orthorhombic perovskite ScAlO3: calculated and measured properties

### Shear modulus
| source | value | notes |
|---|---|---|
| LDA | 132 GPa | calculated |
| r²SCAN | 132 GPa | calculated |
| optB88-vdW | 122 GPa | calculated |
| GGA-PBE | 115 GPa | calculated |
| LAK | 132 GPa | calculated |
| GGA-PBEsol | 123 GPa | calculated |
| HSE06 | 131 GPa | calculated |
| r²SCAN+rVV10 | 134 GPa | calculated |
| B3LYP | 123 GPa | calculated |
| revTPSS | 126 GPa | calculated |
| rev-vdW-DF2 | 123 GPa | calculated |
| r²SCAN0 | 141 GPa | calculated |
| optB86b-vdW | 124 GPa | calculated |
| PBE0 | 131 GPa | calculated |
| experiment | 140 GPa | perovskite, isotropic aggregate value |

### Longitudinal speed of sound
| source | value | notes |
|---|---|---|
| SevenNet-0 (machine-learned potential) | 9.104 km/s | calculated |
| HSE06 | 9.677 km/s | calculated |
| r²SCAN, from the elastic constants | 9.7 km/s | calculated |
| GGA-PBEsol | 9.442 km/s | calculated |
| r²SCAN | 9.7 km/s | calculated |
| experiment | 10.08 km/s | perovskite, isotropic aggregate |
| experiment | 9.25 km/s | polycrystal, bulk density 4.15 g/cm3 |

### Bulk modulus
| source | value | notes |
|---|---|---|
| r²SCAN | 229 GPa | calculated |
| rev-vdW-DF2 | 215 GPa | calculated |
| GGA-PBEsol | 219 GPa | calculated |
| SevenNet-0 (machine-learned potential) | 202.8 GPa | calculated |
| RPBE | 191 GPa | calculated |
| BLYP | 195 GPa | calculated |
| PET-OMAD, Reuss's bound at 300 K, on a structure that the potential relaxed and DFT didn't | 199 GPa | calculated |
| LDA | 236 GPa | calculated |
| BEEF-vdW | 202 GPa | calculated |
| HSE06 | 229 GPa | calculated |
| vdW-DF-cx | 219 GPa | calculated |
| rVV10 | 207 GPa | calculated |
| PBE0 | 229 GPa | calculated |
| GGA-PBE | 205 GPa | calculated |
| experiment | 218 GPa | GdFeO3-type perovskite, isothermal, from high-pressure compression |
| experiment | 232 GPa | orthorhombic perovskite, 298 K |

### Volume
| source | value | notes |
|---|---|---|
| MACE-MPA-0 (machine-learned potential) | 9.543 Å³/atom | calculated |
| GGA-PBEsol | 9.27 Å³/atom | calculated |
| r²SCAN+D3(BJ)-ATM | 9.225 Å³/atom | calculated |
| rVV10 | 9.61 Å³/atom | calculated |
| r²SCAN | 9.28 Å³/atom | calculated |
| MS2 | 9.26 Å³/atom | calculated |
| PBE0 | 9.25 Å³/atom | calculated |
| GGA-PBE | 9.54 Å³/atom | calculated |
| HSE06+D3 | 9.02 Å³/atom | calculated |
| SevenNet-0 (machine-learned potential) | 9.557 Å³/atom | calculated |
| HSE06 | 9.25 Å³/atom | calculated |
| PBE+D3 | 9.33 Å³/atom | calculated |
| HSEsol | 9.07 Å³/atom | calculated |
| LDA | 8.98 Å³/atom | calculated |
| experiment | 9.30 Å³/atom | 293 K, diffraction |
| experiment | 9.30 Å³/atom | diffraction |

### Thermal expansion at 300 K
| source | value | notes |
|---|---|---|
| fully quasi-harmonic phonons in HSE06 (with r²SCAN's k-mesh correction) | 7.5 10⁻⁶/K | calculated |
| first-order quasi-harmonic phonons in HSE06 (with r²SCAN's k-mesh correction) | 7.3 10⁻⁶/K | calculated |
| r²SCAN | 7.2 10⁻⁶/K | calculated |
| r²SCAN, quasi-harmonic to first order | 7.2 10⁻⁶/K | calculated |
| experiment | 9 10⁻⁶/K | 283 to 1373 K, high-temperature X-ray powder diffraction |

### Transverse speed of sound
| source | value | notes |
|---|---|---|
| GGA-PBEsol | 5.356 km/s | calculated |
| r²SCAN, from the elastic constants | 5.54 km/s | calculated |
| SevenNet-0 (machine-learned potential) | 5.066 km/s | calculated |
| HSE06 | 5.517 km/s | calculated |
| r²SCAN | 5.537 km/s | calculated |
| experiment | 5.72 km/s | perovskite, isotropic aggregate |
| experiment | 4.86 km/s | polycrystal, bulk density 4.15 g/cm3 |